Calculated properties

Crystal & Space group & Case & Method & Remark & Result & experimental value \\
\hline
rhombohedral Ti4WC5 & R-3m, No. 166 & - & DFT-r2SCAN & - & V/N 10.2 Å³ per atom & - \\
NiAs-type chromium monotelluride & - & applied [1-100]–[0001] shear of +3.6% & LDA (VWN) & - & net magnetization 1.86 μB per atom & unstrained CrTe (NiAs type, P63/mmc): saturation moment per atom 1.15 μB \\
hexagonal WSTe & P-6m2, No. 187 & 3 GPa & DFT (LDA) & - & V/N 19.4 Å³ per atom & - \\
NbN & Fm-3m & - & WC & doubtful & density of states within about 0.2 eV of the Fermi energy 0.436 states/eV per atom & - \\
CdZnS2 & P3m1 & - & Stillinger-Weber (force field) & - & Hill-averaged shear modulus G_H 37.75 GPa; E_Hill 97.76 GPa; C11 138.8 GPa; C12 52.78 GPa; C13 49.37 GPa; C33 134.0 GPa & - \\
cubic Sr2InTaO6 & Fm-3m, No. 225 & - & DFT-PBEsol & - & V/N 13.6 Å³ per atom & volume 13.84 Å³/atom (diffraction) \\
tetragonal ordered Ba0.5Sr0.5HfO3 & P4/mmm, No. 123 & - & PBE0@PBE & - & calculated E_g 6.16 eV & - \\
CaAl2ZrO6 & R32 & - & DFT-PBE & - & V/N 10.1 Å³ per atom & - \\
tetragonal GaAl2Sb3 & I-4m2, No. 119 & - & DFT-PBEsol & - & crystallographic density D_x 4.650 g/cm^3; average nearest-neighbor distance 2.662 angstrom; lattice parameter a 4.356 angstrom; lattice parameter c 18.41 angstrom; average distance from the Sb site to its 4 nearest neighbors 2.664 angstrom & - \\
Sn3Te2 & P21/m & - & RPBE & - & density of states within about 0.2 eV of the Fermi energy 0.339 states/eV per atom & - \\
cubic germanium dioxide (GeO2) & Fm-3m, No. 225 & - & rigid-ion Morse (force field) & - & energy per atom referenced to the Fd-3m structure 698.7 meV atom⁻¹ & - \\
Cd4Zn2S5Te & P3m1 & - & PET-OMAD-S (machine-learned potential) & - & heat of formation -0.61 eV atom⁻¹ & - \\
trigonal In6SbAs5 & P3m1, No. 156 & uniaxial strain ∥ [0001]: -3%, transverse dimensions constant & DFT-PBEsol & - & E(ε) − E(0) 8.835 meV atom⁻¹; stress along the uniaxial loading direction (positive for tension) -3.091 GPa & - \\
bismuth selenide (Bi2Se3) & - & free-standing 2D crystal, both in-plane lattice constants changed by +0.8% & DFT-PBEsol & - & E(ε) − E(0) 0.483 meV atom⁻¹; average in-plane stress (tensile positive) 0.253 N/m & - \\
rhombohedral Sc2PbSnO6 & R-3, No. 148 & - & DFT-PBE & - & Hill-averaged shear modulus G_H 56.50 GPa; E_Hill 146.9 GPa; C11 227.0 GPa; C12 100.8 GPa; C13 62.82 GPa & - \\
Ta4Co7Cu & C2/m & - & PET-OMat-S (machine-learned potential) & - & heat of formation -0.17 eV atom⁻¹ & - \\
hexagonal Cu4Zn & P-6m2, No. 187 & applied [0001]–[11-20] shear of +5.4% & DFT-PBE & - & density of states within about 0.2 eV of the Fermi energy 0.298 states/eV per atom; E(ε) − E(0) 2.981 meV atom⁻¹; shearing stress (τ) 1.719 GPa & - \\
cubic perovskite potassium nickel trifluoride & Pm-3m, No. 221 & [110] axis strained uniaxially by -1.2% & PBE+U & - & highest spin magnetic moment among all atomic sites 1.819 Bohr magnetons & unstrained KNiF3 (cubic, Pm-3m): ordered moment 2.2 μB (for Ni, 4.2 K) \\
rhombohedral InGaO3 & R3c, No. 161 & - & DFT-r2SCAN & - & calculated minimum direct energy gap 2.453 eV & InGaO3 (β-Ga2O3 type, C2/m): band gap 3.3 eV (approximate) \\
Pt3Ag & Cmmm & - & DFT-PBE & doubtful & Fermi-surface average of v_F 4.626 10⁵ m/s & - \\
monoclinic ScGaAl4N6 & Cm, No. 8 & constrained to the ScInAl4N6 lattice & DFT-PBEsol & - & average nearest-neighbor distance 1.938 angstrom; average distance from the Ga site to its 4 nearest neighbors 2.005 angstrom & - \\
MoC & P63/mmc & - & DFT-PBE & - & density of states within about 0.2 eV of the Fermi energy 0.360 states/eV per atom & - \\
shandite Co3Sn2S2 & - & - & PET-OMat-S (machine-learned potential) & - & V/N 15.8 Å³ per atom & volume 15.54 Å³/atom (diffraction) \\
Ca3Cu2FeO6 & P4/mmm & +1.5% biaxial strain in the (001) plane & DFT-PBEsol & - & V/N 11.9 Å³ per atom & - \\